According to DFT (LDA), hexagonal Mg2 Pt1 Si1 (P63/mmc, no. 194) has an average DOS within approximately ±0.2 eV of the Fermi level of 0.239 states/eV per atom.

At the DFT (LDA) level, a sheet of 1T-SnSe2 (P-3m1) (1 layer) shows a cleavage energy of 0.22 J/m^2.

At the DFT-PBEsol level, the Te_S defect in B1 PbS (1-in-16 replacement) (remark: doubtful: it includes the strain energy of another functional's geometry) shows a ΔE_sub of 0.80 eV.

According to DFT-PBE, a (11-20)-oriented surface of rhombohedral Cl1 H1 Li2 (R-3m, no. 166) (15.0 Å thick layer) has an ionization potential of 5.69 eV.

According to GFN1-xTB (tight binding), luzonite AlGa3As4 (P-43m) has a maximum zone-centre vibrational frequency of the computational cell of 313.4 1/cm and an enthalpy of mixing ΔH_mix from the F-43m end members GaAs and AlAs of -22.88 meV atom⁻¹.

At the r²SCAN+rVV10 level, a (10-10)-cut slab of Cu1 Sn1 (t ≈ 11 Å, outermost Sn atoms replaced with Al) (remark: doubtful) shows an average DOS within approximately ±0.2 eV of the Fermi level of 0.427 states/eV per atom.

At the r²SCAN+rVV10 level, the V_Al^× defect in cobalt blue (CoAl2O4) (28-atom supercell, referenced to the pure elements) (remark: doubtful: it includes the strain energy of another functional's geometry) shows an E_form of 8.97 eV.

At the DFT-PBE level, hexagonal Al1 In1 O3 (P63/mmc, no. 194) shows an a-axis lattice constant of 3.287 angstrom and a c-axis lattice parameter of 12.03 angstrom.

Measurements on CdH2O2 (P-3m1) find a band gap of 4.45 eV (nanostructure, 40 nm, optical absorption). According to HSE06@PBE, hexagonal CdH2O2 has a computed bandgap energy of 3.30 eV.

According to r²SCAN+rVV10, the H_i^× defect in monoclinic ordered Hf0.5Ti0.5O2 (C2/m, no. 12) (36-atom supercell, referenced to the pure elements) (remark: doubtful: it includes the strain energy of another functional's geometry) has an E_form of 0.79 eV.

According to PBE+D3(BJ), monoclinic ordered Cs2SiAs0.5P1.5 (Cm, no. 8) has a me* of 0.55 m_e.

At the PET-OMat-S+D3(BJ) (machine-learned potential) level, the N_P defect (next to 1 Ga and 3 In) in trigonal ordered In0.5Ga0.5P0.5Sb0.5 (P3m1, no. 156) (1-in-8 replacement) shows a ΔE_sub of 0.99 eV.

According to DFT (LDA), the V_S^× defect in trigonal ordered GaSe0.75S0.25 (P3m1, no. 156) (32-atom supercell, referenced to the pure elements) (remark: doubtful: it includes the strain energy of another functional's geometry) has an E_form of 3.65 eV.

According to DFT-PBEsol, tetragonal Br2 Cl1 Cs1 Pb1 (P4/mmm, no. 123) (remark: doubtful: the cell and its end members may not have kept one structure) has an enthalpy of mixing ΔH_mix from the Pm-3m end members CsPbBr3 and CsPbCl3 of 1.110 meV atom⁻¹.

At the DFT-PBEsol level, ZnCdNi4O8 (F-43m) shows an average DOS within approximately ±0.4 eV of the Fermi level of 0.529 states/eV per atom, a spin polarization near EF of 77.72 % and a largest local spin magnetic moment μ_spin of 0.741 μ_B.

At the rev-vdW-DF2 level, the V_Mg^× defect in CdI2-type MgCl2 (calculated in a cell of 27 atoms) shows an average outward breathing displacement of the defect's nearest neighbours of 0.065 angstrom and a largest host-atom relaxation distance of 0.066 angstrom.